Computed values

According to r2SCAN, a tetragonal Cu2 Hf1(110) slab in I4/mmm (11.5 Å thick film) has a calculated E_gap of 0.00 eV.

Experiment gives S1 Se1 Sn1 (alloy, P-3m1) a band gap of 1.59 eV (nanostructure, diffuse reflectance). At the rVV10 level, a two-dimensional crystal of monoclinic S1 Se1 Sn1 in C2/m (2 monolayers) shows a calculated E_gap of 0.71 eV.

At the HSE06 level, a (10-10) film of Ni2InGa2 (about 11 Å thick (on the ordered crystal's own axes), with Zn for the outermost Ga) shows a calculated E_gap of 0.00 eV.

At the HSE12 level, rhombohedral Ca2 Ga2 Sr1 Zn2 in R3̄m shows a calculated E_gap of 0.00 eV.

According to HSE06, trigonal As2 Mg1 Sc1 Zn1 in P3m1 has a calculated E_gap of 0.00 eV.

At the PBEsol level, a slab cut parallel to the (001) plane of C1 Zr2 (with a thickness of about 9 Å) shows a calculated E_gap of 0.00 eV.

At the GAM level, cubic Ag7 Al8 Ni1 in Pm3̄m shows a calculated E_gap of 0.00 eV.

At the DSH level, triclinic Cd2 O1 Rb2 Se2 in P1̄ shows a calculated E_gap of 3.05 eV.

According to r2SCAN, tetragonal C2 Mo2 Ta1 in P4/mbm has a calculated E_gap of 0.00 eV.

According to HSEsol, trigonal Bi2 Ce1 Li3 in P3̄m1 has a calculated E_gap of 0.20 eV.

At the HSE06 level, the (010) surface of WMo2Si6 in Fmmm (7.8 Å film) shows a calculated E_gap of 0.00 eV.

According to HSE06, a monoclinic Ge1 La1 Rh1(001) slab in C2/m (15.6 Å thick film) has a calculated E_gap of 0.00 eV.

At the HSE06 level, a slab cut parallel to the (101̄0) plane of Ba1 Ga5 (~8 Å thick, outermost Ga replaced by Al) shows a calculated E_gap of 0.00 eV.

According to HISS, an orthorhombic C1 Hf2 Ni1(110) slab in Cmcm (9.8 Å thick film) has a calculated E_gap of 0.00 eV.

According to r2SCAN, a monoclinic Cu1 In1 Pd4(100) slab in C2/m (12.5 Å thick film) has a calculated E_gap of 0.00 eV.

According to HSE06, tetragonal Ge1 In2 S1 Te2 in I4mm has a calculated E_gap of 0.00 eV.

According to HSE06, a two-dimensional crystal of orthorhombic Mn1 Mo1 O6 Te1 in P2₁2₁2 (1 monolayer) (remark: not the ground state) has a calculated E_gap of 2.99 eV.

According to HSE06, a slab cut parallel to the (100) plane of Au1 Cu1 Zr1 (~8 Å thick, outermost Au replaced by Ag) has a calculated E_gap of 0.00 eV.

According to HSE06, monoclinic Br8 I4 K3 Rb1 Te2 in Pm has a calculated E_gap of 2.55 eV.

According to r2SCAN, Sc6ReO12 in R-3 has a calculated E_gap of 0.42 eV.

At the HSE06 level, a tetragonal Au3 V1(100) slab in P4/nmm (6.2 Å thick film) shows a calculated E_gap of 0.00 eV.

At the HSE06+D3(BJ) level, monoclinic Ag1 C1 N1 O1 in P2₁/m shows a calculated E_gap of 3.43 eV.

At the HSE06 level, a rhombohedral Au4 Ca1 In2 Mg1(112̄0) slab in R3̄m (4.8 Å thick film) shows a calculated E_gap of 0.00 eV.

At the r2SCAN+rVV10 level, a rhombohedral Ca1 Ni2 Sb2 Zr1(112̄0) slab in R3m (8.7 Å thick film) shows a calculated E_gap of 0.25 eV.

According to HSE06, hexagonal Ca1 In1 Zn1 in P6̄2m has a calculated E_gap of 0.00 eV.

Measurements on CoFe (phase not stated) find a band gap of 0 eV (metallic, no gap). At the rSCAN level, CoFe in R-3m shows a calculated E_gap of 0.00 eV.

According to HSE06, KAu2AsSe4 in I222 has a calculated E_gap of 1.26 eV.

According to HSE06, Fe5Ni3Ir3Ga in C2 has a calculated E_gap of 0.00 eV.

According to HSE06, the (100) surface of NaAg4Cl5 in I4/mmm (5.8 Å film) (remark: doubtful: the cells may differ in a second way, such as a distortion that only some of them made, so their differences needn't come from the stated change) has a calculated E_gap of 2.71 eV.

According to evGW0@r2SCAN, Rb2GeClI3 in Immm has a calculated E_gap of 1.95 eV.

According to HSE06, a xenotime-type ScAsO₄(110) slab (4.8 Å thick film) has a calculated E_gap of 5.21 eV.

According to PBEsol, the (11-20) surface of Ni3Cu in R-3m (7.4 Å film) has a calculated E_gap of 0.00 eV.